DFT results

With PET-MAD-S 1.6 (machine-learned potential), we obtain for Mg2ZnHgSTe3 (Pmm2) a volume of 29.8 Å³ per atom.
With PBEsol, we obtain for the (10-11) surface of SrIn2 (P6_3/mmc) (d_slab = 7.6 Å) a WF of 3.50 eV.
Measurements on Al0.5In0.5P (alloy, F-43m) find a smallest direct gap of 2.69 eV (film, 5 K). With HSE06@PBE, we obtain for the (11-20) surface of CuPt-ordered InAlP2 (R3m) (4.0 Å film) a theoretical smallest valence-to-conduction band gap at the same k-point of 2.905 eV.
Calculations on NbVAsP (Imm2) with PBE (remark: doubtful) yield a mean Fermi speed of 2.526 10⁵ m/s.